DFT results

Within HSE06 hybrid DFT, NbFe2Co8 intermetallic [C2/m] (remark: doubtful: it includes the strain energy of another functional's geometry) is found to have a ΔHf of -0.01 eV per atom.
Within r2SCAN meta-GGA, the platinum carbide Pt3C [P6322] is found to have a density ρ of 18.31 g/cc, a nearest-neighbor distance averaged over all atoms of 2.106 angstrom, an a-axis length of 5.167 angstrom, a c of 4.685 angstrom and an average nearest-neighbor distance at the 2-coordinate Pt site of 2.106 angstrom.
SeSn3Te2 [P-3m1] was studied in MACE-MPA-0 (machine-learned potential), where its volume per atom equals 30.9 Å3/atom.
Within r2SCAN meta-GGA, Mg6O2RuS6 [I4/mmm] (remark: doubtful: differences from other cells or methods may come from unequal k-meshes, smearings or other settings) is found to have a highest spin moment of any atom of 1.300 μB.
the cerium copper hafnium nitride CeCuHf2N4 [Cmcm] was studied in HSE06 hybrid DFT, where its density of electronic states g(E) within roughly 0.4 eV on either side of the Fermi level equals 0.102 states/eV per atom, its DOS spin polarization near EF equals 51.39 % and its highest spin moment of any atom equals 0.748 μB.
Li2RaSiSe4 [I-42m] (on the lattice of Li2RaGeSe4) was studied in DFT (PBEsol), where its nearest-neighbor distance averaged over all atoms equals 2.520 angstrom and its average nearest-neighbor distance at the 4-coordinate Si site equals 2.291 angstrom.
Within HSEsol, the zirconium titanium palladium silicide ZrTiPd2Si2 [R3m] is found to have a theoretical energy band gap of 1.11 eV.
Within GFN1-xTB (tight binding), the cobalt zirconium silicide Co6ZrSi4 [P-6m2] is found to have a lowest optical-branch frequency at the BZ center (negative for an imaginary mode) of 109.8 1/cm.
Within r2SCAN meta-GGA, the yttrium silver silicide YAgSi [P-62m] is found to have a volume per atom of 20.0 Å3/atom.
Within BLYP, ordered Mg0.25Cd0.75Te [P-43m] (remark: doubtful: it includes the strain energy of another functional's geometry) is found to have a ΔHf of -0.63 eV per atom.
Within HSE06 hybrid DFT, the uranium iron germanide U2Fe3Ge [P63/mmc] is found to have a theoretical energy band gap of 0.00 eV.
Within RPA@r2SCAN, the palladium germanide Pd2Ge [P63/mmc] is found to have a ΔHf of -0.40 eV per atom.
Within HSE06 hybrid DFT, O9P2Ti2 [P21/c] (under uniaxial strain of -1.6% in the [010] direction) (remark: doubtful) is found to have a me* of 5.24 m0.
the scandium indium sulfide ScInS3 [Cmc21] was studied in N12-SX, where its theoretical minimum direct band gap equals 2.836 eV and its median ħω of optical transitions equals 6.265 eV.
Within SCAN+rVV10, molybdenum(IV) telluride (MoTe2) [P63mc] (constrained to the ZrTe2 lattice) is found to have a density of electronic states g(E) within roughly 0.2 eV on either side of the Fermi level of 0.788 states/eV per atom.
Within HSE06 hybrid DFT, strontium zincate (SrZnO2) [R-3m] (-1% (10-10) biaxial strain) is found to have a me* of 0.54 m0.
Within DFT (PBEsol), URhIn intermetallic [P-62m] is found to have a density of electronic states g(E) within roughly 0.2 eV on either side of the Fermi level of 1.994 states/eV per atom, a DOS spin polarization near EF of 57.11 % and a highest spin moment of any atom of 1.707 μB.
Hf2S4Se6Sn3 [P3m1] (-1.5% (0001) biaxial strain) was studied in PET-OMat-S+D3(BJ) (machine-learned potential), where its energy relative to the unstrained structure equals 5.051 meV atom⁻¹ and its avg. in-plane stress (+ = tension) equals -2.293 GPa.
Within DFT (PBEsol), uranium diantimonide (USb2) [P4/nmm] (under uniaxial strain of +1% in the [100] direction) is found to have a volume per atom of 25.7 Å3/atom. In experiments on unstrained USb2 (P4/nmm), the volume is 26.59 Å³/atom (diffraction).
CrNi3 intermetallic [Pmmm] (+1.5% (001) biaxial strain) was studied in MEAM (force field), where its energy relative to the unstrained structure equals 5.311 meV atom⁻¹ and its avg. in-plane stress (+ = tension) equals 4.990 GPa.
BaCo3O4 [Cmmm] was studied in PET-OMat-S (machine-learned potential), where its lowest optical-branch frequency at the BZ center (negative for an imaginary mode) equals 65.58 1/cm.
Ca2CrSbO6 [C2/m] was studied in OFR2, where its highest spin moment of any atom equals 2.757 μB. In experiments on Ca2CrSbO6 (P21/c), the ordered moment is 2.564 μB (for Cr, 2 K, neutron powder diffraction).
Ru3PtNiAl5 intermetallic [P4mm] was studied in r2SCAN+rVV10, where its volume per atom equals 13.1 Å3/atom.
Mg2TiAl intermetallic [P4/mmm] was studied in MACE-MPA-0 (machine-learned potential), where its C44 equals 67.02 GPa and its Poisson's ratio (Hill) equals 0.214.
Within DFT (PBEsol), Co4Ni3 intermetallic [I4/mmm] is found to have a theoretical energy band gap of 0.00 eV.
Rb2CdPbTe4 [I-42m] (on the lattice of Rb2CdGeTe4) was studied in DFT (PBEsol) (remark: doubtful: the smearing may have much effect on the result), where its isotropic shear modulus μ (Hill approximation) equals 7.06 GPa, its modulus of elasticity (Hill average) equals 19.03 GPa and its C44 equals 3.29 GPa.
Nb2MoAl7Co intermetallic [Cm] was studied in vdW-DF-C09, where its density of electronic states g(E) within roughly 0.4 eV on either side of the Fermi level equals 0.461 states/eV per atom.
Within PET-OMat-S (machine-learned potential), Ag2GeMgS4 [I-42m] is found to have a bulk elastic modulus of 56 GPa.
Within r2SCAN meta-GGA, Mn2Co3Pt4Ni3 intermetallic [P2/m] (+3% (001) biaxial strain) is found to have a density of electronic states g(E) within roughly 0.4 eV on either side of the Fermi level of 0.829 states/eV per atom, a DOS spin polarization near EF of -54.61 % and a highest spin moment of any atom of 3.724 μB.
Sc4PdCo3 intermetallic [R-3m] was studied in RPA@r2SCAN, where its ΔHf equals -0.45 eV per atom.
AlInS6Si2 [P312] was studied in HSE06+D3, where its C33 equals 19.16 GPa, its C44 equals 2.61 GPa and its Poisson's ratio (Hill) equals 0.267.
Within DFT-LDA, CoPt2Cu3 intermetallic [Pmmm] is found to have a bulk elastic modulus of 234 GPa.